DFT results

MnCa3Li5N6 [P31m, no. 157] was studied in the RPA on formation and cohesion (on PBEsol's orbitals) (remark: from α-Mn), where its energy of formation from the elements within the RPA equals -0.63 eV per atom. Within r²SCAN, Fe3Se4 [C2/m] is found to have a crystal density of 5.58 g/cm3, a cohesive energy Ec of 3.77 eV per atom and a density of states at the Fermi level of 0.46 per eV per atom. Experiment gives it a density of 6.52 g/cm³ (monoclinic, pseudo NiAs type, powder, 293 K, X-ray density from cell, neutron diffraction). Zr3Hf3N [P31m, no. 157] was studied in r²SCAN, where its magnetic moment per atom equals 0.00 μB/atom. LaEuIr4 [F-43m] was studied in r²SCAN, where its magnetic moment per atom equals 1.04 μB/atom. Fe2Co2Sr5O11 [I4/mmm, no. 139] was studied in r2SCAN+U, where its formation enthalpy equals -2.32 eV per atom. Ag2PS3 [P-1, no. 2] was studied in r2SCAN+D4, where its atomic volume equals 21.6 Å^3/atom. Measurements on Ag2PS3 (P212121) find a volume of 20.21 Å³/atom (diffraction). Sc3BBi [Pm-3m, no. 221] was studied in GGA-PBE, where its magnetic moment per atom equals 0.00 μB/atom. Within HSE, ThZn4N4 [P-3m1, no. 164] is found to have a computed minimum direct energy gap of 0.43 eV, a crystal density of 7.42 g/cm3 and an energy above the lowest-energy combination of other phases of 173 meV per atom. HfThBr8 [I-4m2, no. 119] was studied in r2SCAN+rVV10, where its crystal density equals 5.90 g/cm3, its energy above the lowest-energy combination of other phases equals 98 meV per atom and its cohesive energy Ec equals 4.17 eV per atom. Within r2SCAN+U, Li2Mn3O6 [C2/m] is found to have an atomic volume of 9.4 Å^3/atom. Zr2YLiO6 [Pmc21, no. 26] (ion: Li, by: vacancy, directions: 1) was studied in a learned potential (on structures that it relaxed and DFT didn't), where its Em(V_Li) along the lowest-barrier path (MLIP) equals 0.85 eV. Within r²SCAN, Al2Ba [Imma, no. 74] is found to have a formation enthalpy of -0.29 eV per atom. TiLaSbO6 [P312, no. 149] was studied in r²SCAN, where its formation enthalpy equals -2.85 eV per atom. Mg4KGe2Sb [P4/mmm, no. 123] was studied in r²SCAN, where its crystal density equals 3.37 g/cm3, its cohesive energy Ec equals 2.61 eV per atom and its density of states at the Fermi level equals 0.01 per eV per atom. CoB9N9 [R3m, no. 160] was studied in r²SCAN (remark: the magnetic order is undecided), where its largest site-resolved magnetic moment equals 2.10 Bohr magnetons, its net magnetization equals 0.24 T, its absolute value of the spin polarization at EF equals 57 % and its energy of the lowest non-ferromagnetic order relative to the ferromagnetic state equals 0.0 meV per magnetic atom. K2Cr3SbO8 [P-1] was studied in r2SCAN+U, where its crystal density equals 4.08 g/cm3 and its energy above the lowest-energy combination of other phases equals -35 meV per atom. Within r²SCAN, CdCs2S2 [Ibam, no. 72] is found to have a crystal density of 4.16 g/cm3, an energy above the lowest-energy combination of other phases of -42 meV per atom and a cohesive energy Ec of 2.87 eV per atom. Within r²SCAN, Ca2CdZn3 [R-3m] is found to have a magnetic moment per atom of 0.00 μB/atom. Within r²SCAN, CeRuZn [Pnma] is found to have a crystal density of 9.05 g/cm3, an energy above the lowest-energy combination of other phases of 77 meV per atom, a cohesive energy Ec of 4.33 eV per atom and a density of states at the Fermi level of 0.57 per eV per atom. CuAg2KO4 [P4/mmm, no. 123] was studied in a test of r2SCAN's magnetic order (no splitting calculated), where its average altermagnetic splitting ⟨ΔE⟩ from HSE06 equals 0.000 eV. Within r²SCAN, Hf6Rh3Au4Sn7 [C2] is found to have a magnetic moment per atom of 0.00 μB/atom. Fe3O5B [Pbam, no. 55] was studied in r2SCAN+U, where its computed electronic band gap equals 0.55 eV. Within DD-r2SCANH with spin-orbit coupling, InGaSe2 [R3m] is found to have a computed electronic band gap of 1.56 eV. CrLaOSe [P4/nmm, no. 129] was studied in r²SCAN, where its formation enthalpy equals -2.25 eV per atom. CrAg2Cs2S4 [Ibam, no. 72] was studied in r2SCAN+rVV10, where its crystal density equals 4.73 g/cm3 and its cohesive energy Ec equals 3.53 eV per atom. Within r2SCAN+rVV10, TlI7 [P21/m, no. 11] is found to have a magnetic moment per atom of 0.00 μB/atom. AsClF4 [Cmcm, no. 63] was studied in r2SCAN+D4, where its formation enthalpy equals -1.92 eV per atom. RbMn3CrO8 [R-3m] was studied in HSE, where its computed minimum direct energy gap equals 2.99 eV. LaIr4PbB4 [F222] was studied in r²SCAN, where its compression modulus equals 192 GPa. Within r2SCAN+U, MnK3O4 [I-42m, no. 121] (remark: the crystal is unstable) is found to have an energy required to liberate one O2 molecule of 3.86 eV per molecule. NiNa2Se2 [Cmc21, no. 36] was studied in r²SCAN, where its magnetic moment per atom equals 0.00 μB/atom. Within r2SCANh, LiAs5O12 [Cm, no. 8] is found to have a formation enthalpy of -1.32 eV per atom.